the aluminum indium gallium nitride Al2InGa9N12 [No. 8] was studied in GFN1-xTB (tight binding), where its arithmetic mean of the Voigt and Reuss shear moduli equals 48.50 GPa, its modulus of elasticity (Hill average) equals 123.9 GPa, its ω_max(Γ) of the simulation cell equals 528.7 cm-1, its mixing energy relative to InGa3N4 and AlGa3N4 in the Cm structure equals -12.32 meV atom⁻¹, its Poisson's ratio (Voigt–Reuss–Hill average) equals 0.277 and its estimated Vickers hardness (empirical correlation) equals 7.323 GPa.

The point defect F_{C} (next to 3 Mo and 3 Ti) in TiMo3CN3 [No. 156] (25% F doping) was studied in DFT (PBE), where its density of electronic states g(E) within roughly 0.4 eV on either side of the Fermi level equals 0.480 states/eV per atom.

The (001) surface of α-PbO2-type SnO2 [Pbcn] (5.3 Å film) was studied in DFT (PBE) (remark: doubtful: it includes the strain energy of another functional's geometry), where its surface energy per unit area equals 1.18 J/m^2.

Nb4CNS2(11-20) surface [No. 164] (8.3 Å slab) was studied in AM05 (remark: doubtful: it includes the strain energy of another functional's geometry), where its surface energy per unit area equals 1.74 J/m^2.

intermetallic Sr4Bi3 [No. 220] was studied in DFT (LDA) (remark: doubtful), where its density of electronic states g(E) within roughly 0.4 eV on either side of the Fermi level equals 0.565 states/eV per atom.

When GeAs (I4mm) is measured, a = 3.715, c = 5.832 Å (powder, X-ray diffraction). Within DFT (PBE), germanium arsenide [No. 107] is found to have a unit-cell parameter a of 3.730 Å and a c lattice constant of 6.036 Å.

Within DFT (r2SCAN), the point defect Ge_{Ga} in indium gallium bromide In3GaBr3 [No. 221] (1-in-4 replacement) is found to have a substitution energy of -0.17 eV.

Within r2SCAN+rVV10, Si5C3Ge2 [No. 119] (remark: doubtful: it includes the strain energy of another functional's geometry) is found to have a formation enthalpy of 0.21 eV per atom.

As measured, GaAs (F-43m) has a longitudinal speed of sound of 5.24 km/s, a transverse speed of sound of 3.35 km/s (300 K) and a Debye temperature of 344 K (zincblende, 300 K). Within DFT (LDA), cubic gallium arsenide is found to have a polycrystalline longitudinal elastic wave velocity vl of 4.994 km s⁻¹, a polycrystalline shear wave velocity of 2.916 km s⁻¹ and a ΘD (elastic) of 342.5 K.

A (111)-oriented film of diiridium phosphide (thickness ≈ 10 Å, Co substituted for the outermost Ir) was studied in DFT (PBE), where its vacuum work function equals 4.22 eV.

Within PET-OMAD-S (machine-learned potential), intermetallic Mo3Ag2 [No. 12] is found to have an atomic volume of 15.7 Å³/atom.

Within DFT (r2SCAN), a nanosheet of tungsten rhenium selenide WReSe4 [No. 8] (2 monolayers) is found to have a vacuum work function of 4.23 eV.

Within DFT (PBE), a nanosheet of Hf2Sn2Se3STe4 is found to have an average distance from each atom to its closest neighbor of 2.721 Å, a thickness t measured between outermost atomic centres of 3.722 Å, a unit-cell parameter a of 7.718 Å, a unit cell dimension b of 13.82 Å, a mean interatomic distance between selenium and its 3 nearest neighbouring atoms of 2.747 Å and a mean interatomic distance between sulfur and its 3 nearest neighbouring atoms of 2.619 Å.

Within DFT (LDA), the (100) facet of titanium molybdenum carbide TiMoC [No. 119] (8.5 Å slab) is found to have a vacuum work function of 4.32 eV.

Within WC, the (11-20) surface of BiPd [P63/mmc] (6.5 Å film) is found to have a vacuum work function of 4.32 eV.

The point defect Cl_{Se} (site 4 of 4) in SnPbGe2Se4 [No. 6] (ε_biaxial = +2.25%, strain plane (001) in the ordered-cell basis, Cl doping level 25%) was studied in rVV10, where its unit-cell parameter a equals 4.624 Å, its unit cell dimension b equals 4.242 Å, its c lattice constant equals 11.36 Å, its doped-site bond distance d_avg, averaged over the 3 nearest neighbours equals 2.844 Å and its change in cell volume per atom equals -1.273 %.

AlBAsSb(11-20) surface [No. 160] (3.9 Å slab) was studied in DFT (r2SCAN), where its valence band maximum below the vacuum level equals 5.42 eV.

Within SevenNet-0 (machine-learned potential), Li4H8O4BrCl3 [No. 6] is found to have an atomic volume of 11.9 Å³/atom.

Within DFT (r2SCAN), a neutral Se vacancy in a sheet of WSe2 (36-atom cell, Se-rich) (remark: doubtful: it includes the strain energy of another functional's geometry) is found to have a formation enthalpy of 2.95 eV.

intermetallic CdPt3(111) surface [No. 221] (9.2 Å slab) was studied in SevenNet-l3i5 (machine-learned potential), where its surface energy per unit area equals 1.28 J/m^2.

intermetallic PdAuSn8 [No. 21] was studied in DFT (PBE), where its atomic volume equals 25.6 Å³/atom.

Within hybrid DFT (HSE06), Si substituting for N (next to 6 Al) in ScAl3N4 [Pm-3m] (1 in 16) is found to have a calculated E_gap (HOMO-LUMO) of 1.015 eV, a cell spin magnetic moment of 1 Bohr magnetons and a maximum spin magnetic moment on a single atom of 0.174 Bohr magnetons.

The point defect In_{Sn} (site 1 of 2) in intermetallic Ag3Cu3Sn2 [No. 25] (12.5% In doping) was studied in DFT (PBEsol), where its density of electronic states g(E) within roughly 0.4 eV on either side of the Fermi level equals 0.268 states/eV per atom.

Within DFT (LDA), a sheet of ScAgBr4 [P2/m] (1 layer) is found to have a valence band maximum below the vacuum level of 6.17 eV.

The (11-20) facet of magnesium cadmium zinc oxide MgCd2ZnO4 [No. 156] (6.8 Å slab) was studied in DFT (PBEsol), where its electron affinity (EA) equals 4.68 eV.

Within HSE06@PBE, the point defect V_{H}[0] in Sr2H2ClBr [No. 99] (supercell of 24 atoms) is found to have a calculated maximum gap around the Fermi energy of 3.318 eV, a calculated E_gap (HOMO-LUMO) of 1.496 eV, a cell spin magnetic moment of 1 Bohr magnetons and a maximum spin magnetic moment on a single atom of 0.041 Bohr magnetons.

the barium tin germanide BaSnGe2 [No. 63] was studied in DFT (r2SCAN), where its formation enthalpy equals -0.40 eV per atom.

InGaTe2 [P-6m2] was studied in rev-vdW-DF2, where its bulk modulus B0 equals 23 GPa.

A neutral Ga interstitial in InGa2Al3N6 [Pm] (24-atom cell, from the pure elements) was studied in DFT (r2SCAN), where its formation enthalpy equals 8.32 eV.

intermetallic TiTa2W3(100) surface [No. 10] (5.6 Å slab) was studied in DFT (PBE), where its density of electronic states g(E) within roughly 0.2 eV on either side of the Fermi level equals 1.248 states/eV per atom.

A neutral H interstitial in Si2GeSn [P3m1] (36-atom cell, from the pure elements) was studied in PET-OMAD-S (machine-learned potential), where its formation enthalpy equals 0.81 eV.

A sheet of PtPdSe2S2 [Pc] (1 layer) was studied in rev-vdW-DF2 (remark: doubtful), where its valence band maximum below the vacuum level equals 5.88 eV.